DFT results

At the Meep, on r²SCAN+U+rVV10 with the gap of HSE06 level, InCr(BO3)2 (R-3) shows an ER of the wire-grid polarizer (WGP) at 248 nm of 0.4 dB and a WGP transmittance at 248 nm of 99 %.

At the r2SCAN meta-GGA level, a (001)-oriented surface of orthorhombic Sr3Ag6Cd5 intermetallic (Immm) shows an E_vac − E_F of 3.0 eV.

According to Boltzmann equation in PET-OMat, on a structure that the potential relaxed and DFT didn't, with Sn's mass set to 75.4, SnO2 (Pbcn) (temperature: 300, mass of: Sn, mass: 75.4) has a proportion of lattice thermal conductivity due to intermode tunnelling at 300 K (Boltzmann transport, ML interatomic potential, modified mass for one element) of 1.34 %, a 4ph share of the total scattering rate of heat-carrying phonons at 300 K (phonon BTE with an ML potential, mass substitution on one element) of 2.8 %, a Λ_50 at 300 K (phonon BTE, MLIP, mass of one element changed) of 72.4 nm, a κ_lat(300 K) along the a axis from the BTE with MLIP force constants and mass substitution on one element of 23.85 W/(m·K), a MLIP-based phonon thermal conductivity in the b direction at 300 K from Boltzmann transport theory with one element's mass artificially altered of 21.71 W/(m·K) and a κ_lat,c (300 K, BTE, ML potential, mass substitution on one element) of 25.44 W/(m·K).

According to r2SCAN meta-GGA, monoclinic ordered AgTe0.5S1.5 (Cc) has a formation enthalpy of -0.1 eV per atom.

According to r²SCANh, Ag2InGaS4 (I-4) has a calculated E_g^dir of 1.84 eV, a calculated E_g (with SOC) of 1.83 eV, a mass density of 4.77 g/cm^3 and an energy relative to the most stable decomposition products of 0 meV per atom.

According to r2SCAN meta-GGA, monoclinic ZnCu2SiSe2S2 (C2) has a highest principal lattice thermal conductivity (LTC) at 300 K from an r2SCAN phonon BTE calculation of 5.84 W/(m·K).

At the r²SCAN+rVV10 level, Ag2HgSiSe2S2 (C2) shows a V/N of 23 Å³ per atom.

According to HSE06 hybrid DFT, monoclinic calcium niobium oxide (CaNbO4) (P21/c) has a net magnetic moment μ of 0.0 μB/atom.

According to Boltzmann equation in r²SCAN+rVV10, CdAlSbSe (R3m) has a fractional contribution of intermode tunnelling to κ_ph at T = 300 K from the phonon Boltzmann equation in r2SCAN of 0.64 %, a κ_L anisotropy (max/min) at 300 K from the r²SCAN phonon BTE of 1.22, a minimum over directions of the lattice thermal conductivity κ_l at 300 K from r2SCAN Boltzmann transport of 7.62 W/(m·K), an average frequency-normalised phonon linewidth at 300 K (Boltzmann transport, r2SCAN) of 1.06 % and a BTE-calculated mean phonon thermal conductivity κ_ph at 300 K using the r²SCAN functional of 8.75 W/(m·K).

At the r2SCAN meta-GGA level, NpCuPO (P4/nmm) shows a largest atomic magnetic moment of 2.81 μB, a magnetization of 0.00 T, an abs(P(E_F)) of 0.00 % and a FM stabilisation energy against the most favourable competing order of -7 meV per magnetic atom.

At the r2SCAN meta-GGA level, orthorhombic scandium iron boride (ScFe2B2) (Cmmm) shows a calculated E_g of 0.0 eV.

At the HSE06, with r²SCAN's spin-orbit correction level, skutterudite Ir2Sn3S3 (R-3) shows a calculated absorber energy bandgap (E_g) in the photodiode of 1.34 eV.

At the HSE06+D3 level, Hg2CdTe2S (Cmc21) shows a calculated E_g of 0.8 eV.

According to the Bethe-Salpeter equation (on r²SCAN's bands), SrDy2O4 (Pnma) has a Bethe-Salpeter binding energy E_b of the first singlet exciton of 0.511 eV, a ΔE_ST of 34.2 meV and an energy spacing from the lowest singlet exciton (S_1) to the first nondark one of 301 meV.

At the G0W0 with the Bethe-Salpeter equation (from r²SCAN) level, orthorhombic zinc tantalum nitride (Zn2TaN3) (Cmc21) (remark: estimated for the indirect exciton, with the direct one at 3.51 eV) shows a calculated G0W0+BSE optical gap of 3.43 eV. In experiments on Zn2TaN3 (alloy, P63mc), the band gap is 2.4 eV (film, UV-Vis absorption).

According to r²SCAN+rVV10, a (107)-oriented surface of tetragonal calcium bismuth oxide (Ca7Bi3O2) (I4/mmm) has an E_vac − E_F of 3.1 eV.